Q: What does r²SCAN give for Pd2In (Pnma)?
A: The N(E) within ~0.4 eV of E$_F$ is 0.366 states/eV per atom.

Q: What does SevenNet-0 (machine-learned potential) give for BiScO$_3$ (R3c)?
A: The volume is 14.1 Å^3/atom.
When BiScO3 (C2) is measured, the volume is 13.73 Å³/atom (diffraction).

Q: What does HSE give for InN?
A: The theoretical largest E$_g$ near the Fermi energy is 0.692 eV and the theoretical HOMO-LUMO gap is 0.692 eV.
As measured, InN (P63mc) has a band gap of 0.7 eV (300 K, direct).

Task: estimate the HSE result for Mg6STeSe4 (C2/m).
Answer: G$_{VRH}$ 43.67 GPa, E$_{Hill}$ 107.1 GPa, excess enthalpy over a mechanical mixture of C2/m Mg$_6$SSe$_5$ and C2/m Mg$_6$STe$_5$ 16.70 meV per atom, Poisson's ratio ν$_H$ in the Hill approximation 0.226, isotropic aggregate V$_P$ 5.459 km/s and transverse sound velocity v$_t$ of the polycrystalline aggregate 3.248 km/s

Task: estimate the HSE result for neutral sulfur on the copper site (S$_{\mathrm{Cu}}$) in Tl$_2$Cu$_2$ZrS$_4$ (C2/m) (27-atom cell, μ$_i$ = μ$_i$(pure element)) (remark: doubtful: it includes the strain energy of another functional's geometry).
Answer: E$_{form}$ 2.20 eV

Q: What does r2SCAN+rVV10 give for a neutral Se-on-S antisite (next to 3 Ti) in TiSnSSe3 (P3m1) (36-atom cell, from the pure elements) (remark: doubtful: it includes the strain energy of another functional's geometry)?
A: The E$_{form}$ is 0.35 eV.

Q: What does HSE give for a (100)-oriented surface of Fr$_2$TaOCl$_5$ (I4mm) (slab thickness = 10.6 Å)?
A: The electron affinity is 3.56 eV.

Task: estimate the SevenNet-0 (machine-learned potential) result for Nb5WMn4 (P4/mmm).
Answer: volume 14.8 Å^3/atom

Q: What does MS-PBEl give for MnTa$_2$S$_4$Se$_2$ (P3m1) (remark: not the ground state)?
A: The N(E) within ~0.4 eV of E$_F$ is 0.530 states/eV per atom, the spin polarization around the Fermi energy is 6.32 % and the maximum local spin moment is 3.192 Bohr magnetons.

Task: estimate the r2SCAN+D4 result for a neutral selenium monovacancy (V$_{\mathrm{Se}}$) (next to 1 In) in LaInOSe$_2$ (Aem2) (30-atom cell, μ$_i$ = μ$_i$(pure element)) (remark: doubtful: it includes the strain energy of another functional's geometry).
Answer: E$_{form}$ 1.83 eV

Task: estimate the r2SCAN+rVV10 result for Mg2Rh (I4/mmm).
Answer: N(E) within ~0.2 eV of E$_F$ 0.307 states/eV per atom and ⟨v$_F$⟩ 7.741 10⁵ m/s

Task: estimate the r²SCAN result for Sc$_{19}$NbGe$_{12}$ (P312) (remark: doubtful: the average over energy may be far from the value at the Fermi level itself, and can even change the other way).
Answer: N(E) within ~0.4 eV of E$_F$ 0.616 states/eV per atom

Q: What does HSE give for melilite-type Ba$_2$FeGe$_2$O$_7$?
A: The theoretical HOMO-LUMO gap is 2.281 eV and the maximum local spin moment is 3.494 Bohr magnetons.

Task: estimate the r2SCAN+D4+SOC result for a (010)-oriented surface of BaZnGa (Pnma) (slab thickness = 9.7 Å).
Answer: N(E) within ~0.2 eV of E$_F$ 0.454 states/eV per atom

Q: What does HSE06+D3(BJ) give for a bismuth-on-tellurium substitution (Bi$_{\mathrm{Te}}$) (site 1 of 2) in Pt$_4$S$_3$Se$_3$Te$_2$ (P1) (sublattice concentration 1/4)?
A: The N(E) within ~0.4 eV of E$_F$ is 0.210 states/eV per atom.

Q: What does SOGGA give for a neutral Pt-on-Ni antisite (site 3 of 3) in Fe2Pt3Ni3 (Pmmm) (32-atom cell, from the pure elements) (remark: doubtful: it includes the strain energy of another functional's geometry)?
A: The E$_{form}$ is -0.01 eV.

Q: What does EV93 give for Mg$_2$Pb$_3$S$_3$Se$_2$ (R$\bar{3}$m)?
A: The hole effective mass (harmonic mean over directions) is 0.294 m_0.

Task: estimate the N12-SX result for Rb$_2$TiCl$_4$Br$_2$ (I4/mmm).
Answer: theoretical largest E$_g$ near the Fermi energy 3.106 eV and theoretical HOMO-LUMO gap 3.106 eV

Q: What does LDA give for CdGe$_2$O$_5$ (P$\bar{1}$)?
A: The theoretical electronic band gap is 1.62 eV.

Task: estimate the HSE result for Al2PAs (P-1).
Answer: volume 16.9 Å^3/atom

Q: What does r2SCAN+D3(BJ) give for a neutral vanadium monovacancy (v$_{\mathrm{V}}$) (site 1 of 2) in V$_3$GaN (Cmcm) (30-atom supercell)?
A: The N(E) within ~0.4 eV of E$_F$ is 0.686 states/eV per atom.

Task: estimate the PET-OMat-S (machine-learned potential) result for Cr$_3$Co$_5$ (Cmmm).
Answer: G$_{VRH}$ 130.2 GPa, E$_{Hill}$ 325.1 GPa, Poisson's ratio ν$_H$ in the Hill approximation 0.249, isotropic aggregate V$_P$ 6.666 km/s, transverse sound velocity v$_t$ of the polycrystalline aggregate 3.854 km/s and Debye characteristic temperature from elastic data 578.5 K

Task: estimate the r²SCAN result for a neutral Ga vacancy (next to 2 As, 1 P and 1 Sb) in Ga4P2AsSb (Pm) (32-atom cell).
Answer: average outward movement of the atoms coordinating the defect site -0.265 Å and maximum displacement of a host atom from its unrelaxed position 0.767 Å

Task: estimate the OFR2 result for Hf$_3$Zr$_2$Ti$_2$N$_7$ (C2/m).
Answer: theoretical electronic band gap 0.00 eV

Task: estimate the HSE result for a (111)-oriented surface of Li$_2$PtH$_6$ (Fm$\bar{3}$m) (slab thickness = 7.6 Å).
Answer: height difference between the highest and lowest nuclei in the film 5.822 Å and smallest interatomic separation 1.623 Å

Task: estimate the GGA-PBEsol result for a (100) film of TiNi2Al5 (about 8 Å thick (on the ordered crystal's own axes), with Pt for the outermost Al).
Answer: N(E) within ~0.2 eV of E$_F$ 0.782 states/eV per atom

Task: estimate the LDA result for a neutral calcium monovacancy (V$_{\mathrm{Ca}}$) in Ca$_2$HgBr$_6$ (C2/m) (27-atom cell, μ$_i$ = μ$_i$(pure element)) (remark: doubtful: it includes the strain energy of another functional's geometry).
Answer: E$_{form}$ 8.18 eV

Q: What does r2SCAN+D3(BJ) give for a sheet of Hf3ZrTiSe10 (Cm) (2 layers)?
A: The theoretical lowest direct bandgap is 0.415 eV.

Q: What does HSE06+D3(BJ) give for HfZr2S2Te3Se (Cm)?
A: The theoretical electronic band gap is 0.00 eV.

Task: estimate the MACE-MPA-0 (machine-learned potential) result for ScPt$_4$Au (F$\bar{4}$3m).
Answer: volume 17.4 Å^3/atom

Task: estimate the HSE03 result for RuIr$_2$NiAl$_4$ (P4mm).
Answer: N(E) within ~0.4 eV of E$_F$ 0.171 states/eV per atom

Task: estimate the HSE result for K$_2$Na$_2$ThO$_4$ (C2/m).
Answer: ΔH$_f$ -2.16 eV/atom